When MgSr2P2 in P21/c, #14 is calculated with HSE06 hybrid DFT, the theoretical E_gap is 2.2 eV.

We ran r²SCAN+rVV10 on RbAuBi in Imma and found that its volume per atom is 34 Å³/atom.

When BiNaK2 in P63/mmc, #194 is calculated with r²SCAN+rVV10, the compression modulus is 15 GPa.

When Co3K2S4 in Ibam, #72 is calculated with r2SCAN meta-GGA, the density is 3.29 g cm⁻³, the energy relative to competing phases is -22 meV atom⁻¹ and the cohesive energy (E_coh) is 3.92 eV per atom.

When Ca3Ge2O4Te3 in R3m, #160 is calculated with r²SCAN+rVV10, the volume per atom is 21 Å³/atom.

We ran r²SCAN+U on Ti6MnTeO16 in Fmmm, #69 and found that its volume per atom is 11 Å³/atom.

We ran r2SCAN meta-GGA on K3AlAs2O6 in P-3m1 and found that its volume per atom is 15 Å³/atom.

When matlockite (lead chloride fluoride) in P4/nmm, #129 is calculated with HSE06 hybrid DFT, the theoretical minimum direct energy gap is 4.57 eV, the density is 7.00 g cm⁻³ and the energy relative to competing phases is -30 meV atom⁻¹. In the lab, PbClF (P4/nmm) shows a band gap of 5.2 eV (single crystal, reflection spectroscopy) and a density of 7.05 g/cm³ (matlockite).

We ran HSE06 hybrid DFT on KGaH4 in I41/amd and found that its theoretical E_gap is 5.3 eV.

When BeBrF in C2221, #20 is calculated with r²SCAN+rVV10, the heat of formation is -2.3 eV per atom.

When Al2LiNa2P3 in C2221, #20 is calculated with r2SCAN meta-GGA, the density is 2.19 g cm⁻³, the energy relative to competing phases is 107 meV atom⁻¹ and the cohesive energy (E_coh) is 3.30 eV per atom.

We ran DFT (PBE) on SrNi5As3 in Cmcm and found that its total magnetic moment per atom is 0.0 μ_B/atom.

When AlKSiO4 in P63, #173 is calculated with r2SCAN meta-GGA, the theoretical E_gap is 5.3 eV.

We ran r2SCAN meta-GGA on Li2BeH4 in P21/c and found that its heat of formation is -0.4 eV per atom.

When YPb2SbO6 in C2/c, #15 is calculated with DFT (PBE), the total magnetic moment per atom is 0.0 μ_B/atom.

When CuMnF4 in P21/c is calculated with r2SCAN meta-GGA, the maximum atomic magnetic moment μ_max is 4.11 μ_B, the μ_0M_s is 0.68 T and the min(E_non-FM) − E_FM is 3 meV per magnetic atom.